DFT results

Crystal  Space group  System  Method  Remark  Result  observed
CrFeN2  P-4m2  -  PET-OMat-S (machine-learned potential)  -  C44 54.87 GPa; Poisson's ratio from the Hill-averaged bulk and shear moduli 0.396; longitudinal acoustic velocity (polycrystalline average) 6.726 km/s; polycrystalline transverse sound velocity 2.791 km/s; Debye characteristic temperature from elastic data 437.6 K  -
ordered MgZnSi0.5Ge0.5O4  Imm2  -  DFT-PBEsol  -  calculated Eg (direct) 2.434 eV  -
L10 PtZn  -  +2% biaxial strain in the (001) plane, other dimensions held  DFT-PBE  -  frequency of the lowest Γ-point optical mode (negative values denote imaginary frequencies) 136.1 1/cm  -
LiBiCl6  R-3  -1% uniaxial strain along [0001]  DFT-r2SCAN  -  calculated Eg (direct) 0.981 eV  -
TiTaAl4  Imma  -  MACE-MPA-0 (machine-learned potential)  -  B0 141 GPa  -
Sn2C3Si3  P3m1  -  DFT-r2SCAN  -  calculated Eg 0.00 eV  -
Rb6Ir3CoO12  R-3  -  PBE+U  -  unit cell dimension a 11.42 angstrom; lattice parameter c 10.49 angstrom  -
GeScSbSe4  I-4m2  -2.4% uniaxial strain along [001]  DFT-PBEsol  -  unit cell dimension a 5.563 angstrom; lattice parameter c 10.68 angstrom; ρ 5.579 g cm⁻³; mean distance to the closest neighbouring atom 2.700 angstrom; shortest Ge–neighbor distance in the first coordination shell 2.734 angstrom; longest Ge bond length in the first coordination shell 2.784 angstrom  -
bismuth scandium oxide (BiScO3)  R3c  -  DFT-PBEsol  -  volume per atom 13.4 A^3/atom  BiScO3 (C2): volume = 13.73 Å³/atom (diffraction)
Ni3Sn2Bi2  C2/m  -  DFT-r2SCAN  -  density of states within about 0.2 eV of the Fermi energy 0.431 states/eV per atom  -
Cu6CSe  P-6m2  -  DFT (LDA)  doubtful: it includes the strain energy of another functional's geometry  enthalpy of formation 0.57 eV/atom  -
CaMgCd2Cl8  P2/m  +1.12% shear strain between [010] and [100]  optB88-vdW  -  CBM effective mass 0.45 mₑ  -
Ba5Si3  I4/mcm  -  DFT-PBEsol  doubtful: it includes the strain energy of another functional's geometry  enthalpy of formation -0.37 eV/atom  Ba5Si3 (P4/ncc): formation enthalpy = -339.2 kJ/mol, or -0.4394 eV/atom (powder, Knudsen effusion vapour pressures)
ordered MnS0.5Se0.5  R-3m  +2.4% biaxial strain in the (11-20) plane  DFT-PBEsol  not the ground state  density of states within about 0.2 eV of the Fermi energy 0.589 states/eV per atom; mean Fermi velocity ⟨vF⟩ 4.650 10⁵ m/s; spin polarisation in the vicinity of the Fermi level -15.46 %; largest atomic spin magnetic moment 3.814 μB; strain energy 6.748 meV atom⁻¹; avg. in-plane stress (+ = tension) 2.786 GPa  -
ordered Mg0.5Zn0.5O  R-3m  +3% uniaxial strain along [11-20], other dimensions held  PBE0  -  calculated Eg 4.61 eV  Mg0.5Zn0.5O (alloy, P63mc): band gap = 4.5 eV (film)
Mn3Ge  Pm-3m  -  DFT-PBEsol  doubtful  magnetic moment 1.25 μB per atom  Mn3Ge (D0_22, I4/mmm): saturation moment per atom = 0.23 μB (298 K, composition Mn3.4Ge)
Bi4AsO4Br  C2/m  -3% biaxial strain in the (001) plane  DFT-PBE  -  unit cell dimension a 12.55 angstrom; lattice parameter b 3.814 angstrom; lattice parameter c 8.330 angstrom; ρ 9.069 g cm⁻³; mean distance to the closest neighbouring atom 2.424 angstrom; shortest Bi–neighbor distance in the first coordination shell 2.237 angstrom  -
Al2CoNi  P4/mmm  -  DFT-PBE  -  enthalpy of formation -0.61 eV/atom  -
TiNiAl2  I4/mmm  -  SevenNet-0 (machine-learned potential)  -  frequency of the lowest Γ-point optical mode (negative values denote imaginary frequencies) -93.04 1/cm  -
BaAg2Se2  I4/mmm  -  PBE+D4  without LO-TO splitting  maximum zone-center phonon frequency (no LO-TO splitting) 165 1/cm  -
ordered InP0.5As0.5  P-4m2  +0.8% biaxial strain in the (110) plane  PET-MAD-S 1.6+D3(BJ) (machine-learned potential)  -  strain energy 0.726 meV atom⁻¹; avg. in-plane stress (+ = tension) 0.555 GPa  -
ZnAl2CGe  P3m1  at 8 GPa  rSCAN  -  density of states within about 0.2 eV of the Fermi energy 0.356 states/eV per atom  -
HfZrN2Br2  -  sheet  DFT-PBE  -  ionization potential 6.31 eV  -
In2AlNSb2  I-4m2  -  PET-OMAD-S (machine-learned potential)  -  polycrystalline shear modulus in the Voigt-Reuss-Hill approximation 23.32 GPa; VRH-averaged elastic modulus E 62.34 GPa; C11 94.57 GPa; C12 46.13 GPa; C13 52.09 GPa; C33 82.62 GPa  -
2H-carborundum  P6_3mc  started as wurtzite  DFT-PBEsol  -  ΔE (vs. C2/m phase) -671.2 meV atom⁻¹  -
ordered Mg0.5Zn0.5SnO3  R3  -  DFT-PBE  -  CBM effective mass 0.24 mₑ  -
TaWSe4  -  2D slab, +4.8% uniaxial strain along a shortest lattice vector  DFT-r2SCAN  -  WF 5.48 eV  -
BaSrMn2O6  P-6m2  spins ferromagnetic  DFT-PBEsol  -  unit cell dimension a 5.550 angstrom; lattice parameter c 4.836 angstrom; ρ 5.546 g cm⁻³; mean distance to the closest neighbouring atom 2.074 angstrom  -
monoclinic Y2O3  C2/m  -  DFT-PBE  doubtful: it includes the strain energy of another functional's geometry  ΔE (vs. Ia-3 phase) 49.58 meV atom⁻¹  -
Ba3MgNb2O9  P-3m1  -2.4% uniaxial strain along [0001]  rVV10  -  calculated Eg (direct) 3.014 eV  -
Li8HfO6  R-3  +2.4% biaxial strain in the (11-20) plane  PBE0@PBE  -  calculated Eg 7.83 eV  -
beta-germanium(IV) nitride  P6_3/m  started as P63  PET-OMat-S (machine-learned potential)  -  ΔE (vs. P63/m phase) 0.00 meV atom⁻¹  -